According to hybrid DFT (HSE06), the point defect Ag$_\text{In}$ in Ca$_2$Zn$_2$In (P4/mbm) (substituted fraction x = 1/6) has a density of states within about 0.4 eV of the Fermi level of 0.475 states/eV per atom.
According to DFT (PBEsol), Ca$_2$Pd$_3$Sn$_2$ (R3m) has an energy of formation of -0.72 eV per atom.
At the CAM-B3LYP level, the point defect V$_\text{N}^{×}$ (site 2 of 8) in GaAl$_4$B$_3$N$_8$ (Cm) (calculated in a cell of 32 atoms) (remark: doubtful) shows a calculated widest gap near the Fermi level of 3.521 eV.
According to HSE12, a film with its surfaces parallel to the (010) planes of BeHg$_4$Te$_5$ (roughly 9 angstroms thick, using the ordered phase's crystallographic axes) has a calculated band gap of 1.82 eV.
According to DFT (PBEsol), the (100) face of Ni$_2$CuIn (I$\bar{4}$m2) (3.7-Å-thick slab) has a density of states within about 0.2 eV of the Fermi level of 1.158 states/eV per atom.
According to TASK, La$_2$YScO$_6$ (P2$_1$/c) has a calculated smallest direct gap of 5.567 eV.
At the DFT (PBEsol) level, the point defect P$_\text{O}$ (site 1 of 4) in mullite-type Bi$_2$Fe$_4$O$_9$ (substituted fraction x = 1/18) (remark: not the ground state; doubtful) shows a substitution energy of 2.65 eV.
At the hybrid DFT (HSE06) level, a neutral Y vacancy in Y2Pt3CuGe4 (P-4m2) (30-atom cell) shows a density of states within about 0.4 eV of the Fermi level of 0.365 states/eV per atom.
According to DFT (PBEsol), Au2GaSn2 (Cmc21) has a density of states within about 0.2 eV of the Fermi level of 0.251 states/eV per atom, a shear modulus (Hill average) of 18.84 GPa, a Young's modulus (Hill average) of 51.93 GPa, a Poisson's ratio (Hill average) of 0.379, a longitudinal speed of sound in a polycrystal of 3.128 km/s and a transverse speed of sound in a polycrystal of 1.383 km/s.
At the DFT (PBEsol) level, Mg$_4$La$_4$BiSb$_3$O$_2$ (Amm2) shows a volume of 23.1 Å³ per atom.
At the optB88-vdW level, Ba2TiNbO6 (P4/mmm) shows a density of states within about 0.4 eV of the Fermi level of 0.207 states/eV per atom.
According to hybrid DFT (HSE06), Au$_2$Ag$_6$Sb (Immm) has a density of states within about 0.2 eV of the Fermi level of 0.214 states/eV per atom.
According to vdW-DF3-opt1, the (001) face of SrPtH$_4$ (Immm) (7.0-Å-thick slab) has a calculated band gap of 2.04 eV.
At the MACE-MPA-0 (machine-learned potential) level, Hf$_2$TiSiC$_4$ (P3m1) (remark: doubtful: it relaxed to a cell whose proportions differ from the given one's by over 8%; without LO-TO splitting) shows a top optical phonon of 663 cm⁻¹.
According to DFT (r2SCAN), the point defect Al$_\text{Mg}$ (site 2 of 4) in Ca$_3$Mg$_7$Ag$_4$ (C2/m) (substituted fraction x = 1/21) has a lattice constant a of 16.79 Å, a lattice constant b of 4.530 Å, a lattice constant c of 10.47 Å, a mean distance from the doped site to its 3 nearest neighbours of 2.746 Å and a change in volume per atom of -0.752 %.
At the hybrid DFT (HSE06) level, S substituting for N (next to 6 Al) in YSc2Al3N6 (P-3m1) (1 in 24) shows a calculated widest gap near the Fermi level of 0.874 eV and a calculated gap between filled and empty levels of 0.000 eV.
According to DFT (PBEsol), HgZn5Se2Te4 (P3) has an elastic constant C13 of 30.50 GPa, an elastic constant C33 of 100.8 GPa, an elastic constant C44 of 18.45 GPa and a Poisson's ratio (Hill average) of 0.312.
According to DFT (r2SCAN), the (100) face of PbClI (P4/nmm) (11.8-Å-thick slab) has a surface energy of 0.14 J/m².
In experiments on Ir3Si (I4/mcm), the formation enthalpy is -36.7 kcal/mol, or -0.398 eV/atom (298 K). According to DFT (PBEsol), Ir$_3$Si (I4/mcm) has an energy of formation of -0.40 eV per atom.
At the DFT (PBEsol) level, the (11$\bar{2}$0) face of Sn$_2$GeSe$_3$ (P3m1) (6.2-Å-thick slab) shows an electron affinity of 4.11 eV.
At the DFT (r2SCAN) level, the (100) face of TlNiO$_3$ (Pnma) (5.3-Å-thick slab) shows an ionization potential of 6.14 eV.
Measurements on CoS (P63/mmc) find a volume of 12.66 Å³/atom (diffraction). According to PET-OMAD-S (machine-learned potential), NiAs-type CoS (P6$_3$/mmc) has a volume of 11.9 Å³ per atom.
At the r²SCAN+D3(BJ) level, a neutral I vacancy in a sheet of YInI6 (32-atom cell, from the pure elements) (remark: doubtful: it includes the strain energy of another functional's geometry) shows a defect formation energy of 2.21 eV.
In the lab, AlN (P63mc) shows a shear modulus of 131 GPa and a Poisson's ratio of 0.26. In the lab, AlN (hexagonal, P63mc) shows a Young's modulus of 350 GPa (ceramic). According to hybrid DFT (HSE06), AlN (F$\bar{4}$3m) has a shear modulus (Hill average) of 130.1 GPa, a Young's modulus (Hill average) of 324.0 GPa, an elastic constant C11 of 307.1 GPa, an elastic constant C12 of 164.5 GPa, an elastic constant C44 of 194.4 GPa and a Poisson's ratio (Hill average) of 0.245.
At the r²SCAN+rVV10 level, the point defect Mo$_\text{Se}^{×}$ (site 4 of 6) in NbMo$_3$Se$_6$Te$_2$ (P3m1) (calculated in a cell of 36 atoms) (remark: doubtful: the cells may differ in a second way, such as a distortion that only some of them made, so their differences needn't come from the stated change) shows a density of states within about 0.4 eV of the Fermi level of 0.192 states/eV per atom.
According to DFT (PBEsol), Rb2KCu3AsP (R3m) has an energy of formation of -0.25 eV per atom.
At the DFT (PBEsol) level, the (010) face of YScFe$_2$CGe$_2$ (Cm) (9.6-Å-thick slab) shows a work function of 4.27 eV.
According to DFT (r2SCAN), the point defect La$_\text{Y}$ in YSc$_2$In$_3$N$_6$ (P4/mmm) (substituted fraction x = 1/4) has a calculated widest gap near the Fermi level of 0.427 eV and a calculated gap between filled and empty levels of 0.427 eV.
According to DFT (PBEsol), a neutral Sn-on-Ca antisite (site 1 of 3) in Ca5Au2Sn (Fmmm) (32-atom cell) has a density of states within about 0.4 eV of the Fermi level of 0.644 states/eV per atom.
At the hybrid DFT (HSE06) level, the (110) face of ScHf$_4$Rh$_5$ (P4/mmm) (6.9-Å-thick slab) shows a density of states within about 0.2 eV of the Fermi level of 0.458 states/eV per atom.
According to DFT-LDA, Sc$_2$BiS (C2/m) has a density of states within about 0.4 eV of the Fermi level of 0.533 states/eV per atom.
At the DFT (PBEsol) level, the (110) face of Zr$_4$CN$_3$ (P4/mmm) (11.5-Å-thick slab) shows a surface energy of 1.67 J/m².